Calculated properties

LaYSc2Ge2O10 (space group C2) / DFT (r2SCAN) / harmonic mean of the directional hole effective masses 1.147 m_0 / maximum zone-centre phonon frequency ω_max of the modelled cell 804.0 cm⁻¹
Cd3Zn2S3Se2 (space group R3m) / PET-OMat-S (machine-learned potential) / Hill shear modulus 20.82 GPa / Hill-averaged Young's modulus 55.30 GPa / single-crystal elastic constant C11 85.96 GPa / single-crystal elastic constant C12 38.93 GPa / single-crystal elastic constant C13 34.05 GPa / single-crystal elastic constant C33 96.59 GPa
ordered CdSe0.2Te0.8 (space group R3m) / DFT (LDA) / computed bandgap energy 0.18 eV [measured: CdSe0.2Te0.8 (alloy, F-43m): band gap 1.43 eV (photoluminescence)]
Ga6N2P3As (space group P3m1), (0001) in-plane biaxial strain of +3%, no out-of-plane cell relaxation / DFT-PBEsol / DOS near EF (about ±0.4 eV) 0.067 states/eV per atom / strain energy 20.29 meV atom⁻¹ / direction-averaged in-plane stress σip (positive for tension) 5.819 GPa
Sr2LaNbO6 (space group R-3) / WC / computed minimum direct band gap 3.455 eV
K5H4F (space group C2/m) / DFT (LDA) (remark: doubtful: it includes the strain energy of another functional's geometry) / formation enthalpy -0.93 eV/atom
LaSbO4 (space group C2/c) / MACE-MPA-0+D3(BJ) (machine-learned potential) (remark: without LO-TO splitting) / maximum zone-center phonon frequency (no LO-TO splitting) 687 cm⁻¹
ordered AgBiS1.5Se0.5 (space group C2) / DFT-PBEsol / formation enthalpy -0.23 eV/atom
AgCuTl2S4 (space group I-42m), +1.2% biaxial strain in the (001) plane / PET-MAD-S 1.6 (machine-learned potential) (remark: without LO-TO splitting) / maximum zone-center phonon frequency (no LO-TO splitting) 292 cm⁻¹
HfNi4Cu (space group F-43m) / HISS+SOC / DOS near EF (about ±0.2 eV) 0.363 states/eV per atom
Y2SnC (space group R-3m) / PET-OMat-S (machine-learned potential) / V/N 22.6 Å³ per atom
ordered TiSe1.25Te0.75 (space group P3m1) / r2SCAN+rVV10 / V/N 24.3 Å³ per atom
Ba2InO3Br (space group P4/nmm), (001)-plane biaxial strain: -1% / TASK / computed minimum direct band gap 3.933 eV
W4NiGaC2 (space group P-6m2) / hybrid DFT (HSE06) (remark: without LO-TO splitting) / maximum zone-center phonon frequency (no LO-TO splitting) 683 cm⁻¹
CoV2O6 (space group C2/m) / DFT-PBEsol / softest optical mode frequency at q = 0 (negative if unstable) 74.19 cm⁻¹
RhIrCu6 (space group P4/mmm) / DFT-PBEsol / softest optical mode frequency at q = 0 (negative if unstable) 104.8 cm⁻¹ / 300 K lattice-scattering resistivity in the basal plane 11.07 μΩ cm / ρph(300 K) along c 11.49 μΩ cm / EPC constant λ 0.219 / electron mean free path λ (300 K) 8.677 nm
Ba4PIBr4 (space group Cm) / DFT-PBEsol (remark: doubtful) / harmonic mean of the directional hole effective masses 2.452 m_0
Li2ZnSiS2Te2 (space group C2) / r2SCAN+SOC (remark: doubtful) / harmonic mean of the directional hole effective masses 1.339 m_0
Mo3Ni (space group Pm-3n) / MACE-MPA-0 (machine-learned potential) / softest optical mode frequency at q = 0 (negative if unstable) 89.06 cm⁻¹
Y2AgCu (space group P4/mmm) / hybrid DFT (HSE06) / DOS near EF (about ±0.2 eV) 0.519 states/eV per atom / mean Fermi speed 5.955 10⁵ m/s / Hill shear modulus 33.07 GPa / Hill-averaged Young's modulus 85.21 GPa / single-crystal elastic constant C11 112.1 GPa / single-crystal elastic constant C12 42.68 GPa
Au4Ga3 (space group I4/mmm) / hybrid DFT (HSE06) / DOS near EF (about ±0.2 eV) 0.211 states/eV per atom
Sr4SnPbO8 (space group C2/m), in the unit cell of Sr4TiSnO8 / DFT (r2SCAN) / computed minimum direct band gap 3.189 eV
InAl3P2As2 (space group R3m), +2% biaxial strain in the (0001) plane, other dimensions held / hybrid DFT (HSE06) / computed minimum direct band gap 2.255 eV / strain energy 10.48 meV atom⁻¹ / direction-averaged in-plane stress σip (positive for tension) 3.502 GPa
Ca2Mg2SiGe5 (space group Pm) / DFT (r2SCAN) / formation enthalpy -0.24 eV/atom